crystal & symmetry & theory & remark & result & measured \\
\hline
B12Zr & Fm-3m & HSEsol & - & cell parameter a 7.344 angstrom & a = 7.408 Å (cubic) \\
BBi3O9Te & P6_3 & rev-vdW-DF2 & - & cell parameter a 8.862 angstrom; c lattice constant 5.807 angstrom & a = 8.751, c = 5.898 Å (293 K, diffraction) \\
alpha-CaN2Si & - & DFT (PBE) & - & cell parameter a 5.164 angstrom; b-axis length 10.275 angstrom; c lattice constant 14.858 angstrom & a = 5.123, b = 10.207, c = 14.823 Å (150 K, diffraction, on the paper's own axes) \\
Mo2C & Pbcn & revPBE & - & cell parameter a 4.757 angstrom; b-axis length 6.080 angstrom; c lattice constant 5.239 angstrom & a = 4.731 Å (powder XRD, on the paper's own axes) \\
α-Hg3K2S8Sn2 & - & rVV10 & - & cell parameter a 19.785 angstrom; b-axis length 9.981 angstrom; c lattice constant 8.487 angstrom & a = 19.563, b = 9.853, c = 8.467 Å (single crystal, single-crystal X-ray diffraction, on the paper's own axes) \\
Ge2Na2Se6Zn & I4/mcm & PBE+D3 & - & cell parameter a 7.665 angstrom; c lattice constant 18.680 angstrom & a = 7.757, c = 18.734 Å (293 K, diffraction) \\
tetragonal SiU3 & - & MS2 & - & cell parameter a 5.870 angstrom; c lattice constant 8.422 angstrom & a = 6.02, c = 8.68 Å (tetragonal face-centered) \\
HgSb4S8 & C2/c & DFT (PBE) & - & cell parameter a 22.539 angstrom; c lattice constant 30.761 angstrom; β 104.01 deg & - \\
Mo3Sb7 & Im-3m & RPBE & - & cell parameter a 9.721 angstrom & a = 9.551 Å (cubic Ir3Ge7-type, powder X-ray diffraction) \\
Cu2O2Pb & C2/c & r²SCAN+D4 & - & cell parameter a 8.094 angstrom; b-axis length 8.259 angstrom; c lattice constant 6.018 angstrom; β 132.80 deg & a = 8.223, b = 8.289, c = 6.015 Å (diffraction, on the paper's own axes) \\
Ge2Hf3 & P4/mbm & SCAN & - & cell parameter a 7.086 angstrom; c lattice constant 3.639 angstrom & a = 7.06, c = 3.72 Å (U3Si2 type) \\
wolframite-type MnMoO4 & P2/c & PBE+D3 & D3 may have made this false & cell parameter a 4.700 angstrom; b-axis length 5.726 angstrom; c lattice constant 4.954 angstrom; β 90.65 deg & - \\
Heusler MnRh2Sn & - & HSEsol & - & cell parameter a 6.202 angstrom & a = 6.242 Å (diffraction) \\
Ba3ClO10P3 & Pca2_1 & r²SCAN+D3 & - & cell parameter a 14.186 angstrom; b-axis length 5.574 angstrom; c lattice constant 14.140 angstrom & a = 14.277, b = 5.597, c = 14.159 Å (293 K, diffraction, on the paper's own axes) \\
Sr2ZnSn2OS6 & P-421m & B3LYP & - & cell parameter a 9.852 angstrom; c lattice constant 6.489 angstrom & a = 9.664, c = 6.33 Å (tetragonal) \\
Ni3Ti-type HfPd3 & - & RPBE & - & cell parameter a 5.713 angstrom; c lattice constant 9.377 angstrom & a = 5.595, c = 9.192 Å (DO24) \\